{"compound": "rock-salt HgTe", "space_group": "Fm-3m", "method": "PET-OMAD-S (machine-learned potential)", "remark": "without LO-TO splitting", "highest phonon wavenumber at q = 0 (without LO–TO splitting) [cm⁻¹]": 89, "experiment": "HgTe (zinc blende, F-43m): highest zone-centre phonon 116 cm⁻¹ (film, 1.5 K, resonant Raman scattering)"}
{"compound": "monoclinic Be3CdO4 (beryllium cadmium oxide)", "space_group": "Pm, monoclinic", "method": "GW (G₀W₀@PBE)", "theoretical electronic band gap [eV]": 3.43}
{"compound": "orthorhombic MgZnF4 (magnesium zinc fluoride)", "space_group": "Cmmm, orthorhombic", "method": "HSE06@PBE", "theoretical electronic band gap [eV]": 7.70}
{"compound": "monoclinic Li3CrNi4O8 (lithium chromium nickel oxide)", "space_group": "C2/m, monoclinic", "method": "PBE+U", "maximum local spin moment [μ_B]": 2.260}